Computed values

When In4GaP4As (space group I-4m2, no. 119) is calculated with DFT-PBEsol, the mh* (harmonic average over directions) is 0.093 m_0, the Hill-averaged shear modulus GH is 33.51 GPa, the E_Hill is 86.19 GPa, the elastic stiffness constant C11 is 118.7 GPa and the elastic stiffness constant C12 is 29.64 GPa.
When Be2SSe (space group P-4m2, no. 115) (-1.6% uniaxial strain along [110]) is calculated with DFT-PBEsol, the strain energy is 1.476 meV/atom and the tension-positive uniaxial stress is -1.728 GPa.
We ran DFT-r2SCAN on Ca2Pt2Ga (space group C2/m, no. 12) and found that its average volume per atom is 21.1 Å^3/atom.
We ran r²SCAN+SOC on Pd3Te2 (space group R32) and found that its computed energy band gap is 0.00 eV.
We ran DFT-r2SCAN on MgScAg2 (space group Fm-3m, no. 225) and found that its intrinsic resistivity at 300 K is 13.7 micro-ohm cm.
We ran DFT-r2SCAN on Sc2SbAsO6 (space group R3m, no. 160) (+0.8% biaxial strain in the (10-10) plane) and found that its average volume per atom is 14.8 Å^3/atom.
We ran DFT-PBEsol on Ag5Sn (space group R32) (remark: without LO-TO splitting) and found that its highest-frequency Γ mode without LO–TO splitting is 168 cm⁻¹.
When BeCd3Se2Te2 (space group Pmm2, no. 25) is calculated with DFT-PBEsol, the average volume per atom is 27.8 Å^3/atom.
When GeF4 (space group I-43m, no. 217) is calculated with HSE06+BSE, the Eb^exc of the direct-exciton ground state is 3.802 eV, the lowest bright exciton energy is 5.413 eV and the refractive index at 589 nm including excitonic effects is 1.416.
When Cd3HgS2Se2 (space group R3m, no. 160) (+2% biaxial strain in the (10-10) plane) is calculated with Stillinger-Weber (force field) (remark: without LO-TO splitting), the highest-frequency Γ mode without LO–TO splitting is 352 cm⁻¹.
We ran DFT-PBEsol on Ti6Al3C2N (space group Cm, no. 8) (-1.2% biaxial strain in the (010) plane) (remark: without LO-TO splitting) and found that its highest-frequency Γ mode without LO–TO splitting is 714 cm⁻¹.
We ran DFT-r2SCAN on RbScF2BrCl (space group I4/mmm) (remark: doubtful) and found that its electron effective mass m* is 1.74 m_0.
When ZrAuIn (space group F-43m) is calculated with SCAN, the average volume per atom is 22.1 Å^3/atom.
When HgBe4S5 (space group I-4m2, no. 119) (-3% uniaxial strain along [110], other dimensions held) is calculated with PBE0, the computed energy band gap is 3.84 eV.
When Rb2Ag2TiSe4 (space group C222, no. 21) (on the lattice of K2Ag2TiSe4) is calculated with DFT-r2SCAN, the average nearest-neighbour interatomic distance is 2.703 Å and the mean bond length between the Rb site and its 18 nearest neighbours is 3.905 Å.
When Ba2MgCd3Ge4 (space group C222, no. 21) (+1% biaxial strain in the (001) plane) is calculated with DFT-PBEsol, the average volume per atom is 24.4 Å^3/atom.
When ZrSiN2O (space group Cc, no. 9) is calculated with SCAN0, the computed energy band gap is 5.70 eV.
When Ga3Al3TeSe2S3 (space group P31m, no. 157) (-2% biaxial strain in the (0001) plane) is calculated with r²SCAN+D3(BJ), the strain perpendicular to the (0001) plane is 1.400 %.
We ran DFT-r2SCAN on InGaAl2Sb4 (space group P-42m, no. 111) and found that its E_form is -0.24 eV per atom.
We ran DFT (LDA) on YTi2N3 (space group I4/mmm, no. 139) (at 6 GPa) and found that its computed energy band gap is 0.00 eV.
In the lab, GaSe (R3m) shows a band gap of 2.0 eV. When γ-GaSe (space group R3m, no. 160) is calculated with DFT-r2SCAN, the computed minimum vertical band gap is 1.514 eV.
We ran DFT-PBEsol on SrAg2S2 (space group I4_1/amd, no. 141) (-1% uniaxial strain along [110]) and found that its average volume per atom is 22.8 Å^3/atom.
We ran DFT-r2SCAN on Ba2ZrMnO6 (space group Fm-3m, no. 225) (remark: not the ground state) and found that its highest spin magnetic moment among all atomic sites is 2.638 Bohr magnetons.
When MgAlGaSnAs4 (space group I-4, no. 82) is calculated with PBEsol+D3(BJ) (remark: without LO-TO splitting), the highest-frequency Γ mode without LO–TO splitting is 346 cm⁻¹.